First-principles data

The (100) surface plane of alpha-CdSO₄ (6.5 Å thick film) was studied in PBEsol, where its E_vac − E_VBM equals 7.66 eV.
A two-dimensional crystal of ordered W₀.₅Mo₀.₅S₂ (Cm, monoclinic) (1-layer slab) was studied in LDA, where its E_vac − E_VBM equals 6.05 eV.
In experiments on Bi2O2Se (I4/mmm), the ionisation energy is 5.1 eV (n-type, valence band level). The (101) surface plane of Bi₂O₂Se (I4/mmm, tetragonal) (7.5 Å thick film) was studied in LDA, where its E_vac − E_VBM equals 4.82 eV.
Within PBE+D3(BJ), the (11-20) surface plane of TlGaPAs (R3m, rhombohedral) (6.2 Å thick film) is found to have an E_vac − E_VBM of 5.03 eV.
Within r2SCAN, the (100) surface plane of In₂AlAs₃ (I-4m2, tetragonal) (8.5 Å thick film) is found to have an E_vac − E_VBM of 5.26 eV.
When GeSe (orthorhombic layered, Pnma) is measured, the ionisation energy is 5.48 eV (XPS). A sheet of alpha-GeSe (Pnma) (2 layers) was studied in LDA, where its E_vac − E_VBM equals 4.83 eV.
Within HSE06, the (10-11) surface plane of R8 Si (R-3, rhombohedral) (19.8 Å thick hydrogen-passivated film) is found to have an E_vac − E_VBM of 4.42 eV.
Within r2SCAN, the (001) surface of scheelite-type LuVO4 (I41/a) (8.2 Å film) is found to have an E_vac − E_VBM of 7.76 eV.
A two-dimensional crystal of HfSSe (C2/m, monoclinic) (2 layers thick) was studied in HSE06@PBE, where its E_vac − E_VBM equals 6.15 eV.
The (11-20) surface plane of ilmenite-type ZnGeO₃ (10.1 Å thick film) was studied in PBE, where its E_vac − E_VBM equals 7.29 eV.
The (110) surface plane of Al₃PN₂ (Cmc2₁, orthorhombic) (5.0 Å thick film) was studied in PBE0@PBE, where its E_vac − E_VBM equals 6.84 eV.
Within PBE0@PBE, the (11-20) surface of AlGaN2 (P3m1) (4.7 Å film) is found to have an E_vac − E_VBM of 6.70 eV.
The (11-20) surface of hexagonal WO3 (P6/mmm) (12.3 Å film) was studied in PBE, where its E_vac − E_VBM equals 6.47 eV.
The (100) surface of NaAlGe (P4/nmm) (4.2 Å film) was studied in r2SCAN, where its E_vac − E_VBM equals 3.17 eV.
The (100) surface of TaNO (C2/m) (6.2 Å film) was studied in PW91, where its E_vac − E_VBM equals 7.42 eV.
Within PBE, the (010) surface plane of SnGe₂ (Imm2, orthorhombic) (6.4 Å thick hydrogen-passivated film) is found to have an E_vac − E_VBM of 4.72 eV.